{"compound": "Cu2CdGeSe3Te", "space_group": "Cm", "method": "TASK", "me* [m_0]": 0.08}
{"compound": "CdZn2HgSe3Te", "space_group": "Cm", "system": "Cm order with 50% unlike pairs", "method": "PBEsol", "volume [Å³/atom]": 26.8}
{"compound": "hexagonal W2Se3Te", "space_group": "#187", "method": "HSEsol", "calculated band gap Eg [eV]": 1.19}
{"compound": "orthorhombic TaNbMo2", "space_group": "#47", "method": "r2SCAN", "volume [Å³/atom]": 16.7}
{"compound": "tetragonal Cs2MoBr5I", "space_group": "#107", "method": "SevenNet-l3i5 (machine-learned potential)", "formation enthalpy [eV atom⁻¹]": -1.22}
{"compound": "LiSeO4", "space_group": "P-1", "method": "r2SCAN", "volume [Å³/atom]": 12.3}
{"compound": "oP10-FeB4", "system": "+1% uniaxial strain along [010]", "method": "PBEsol", "volume [Å³/atom]": 7.1, "measured": "unstrained FeB4 (Pnnm): volume = 7.28 Å³/atom (diffraction)"}
{"compound": "tetragonal Hf4MnPd3", "space_group": "#123", "system": "on the lattice of Ti4MnPd3", "method": "PET-OMat-S (machine-learned potential)", "VRH shear modulus G [GPa]": 66.83, "E_Hill [GPa]": 185.3, "single-crystal elastic constant C11 [GPa]": 333.2, "single-crystal elastic constant C12 [GPa]": 208.4, "single-crystal elastic constant C13 [GPa]": 253.1, "single-crystal elastic constant C33 [GPa]": 365.0}